Calculated properties

Mg₄V₆O₁₃ (#5) / PBE+U / max. atomic spin moment m_s: 2.290 μB
Ca2CoO3F (Cmme) / r²SCAN / max. atomic spin moment m_s: 2.610 μB
CuV2O6 (P-1) / PBE / max. atomic spin moment m_s: 0.673 μB; vs experiment: ordered moment 0.7 μB (triclinic, for Cu, 0 K, powder neutron diffraction with NMR extrapolation)
Rb₂KFeF₅ (#127) / r²SCAN / max. atomic spin moment m_s: 3.700 μB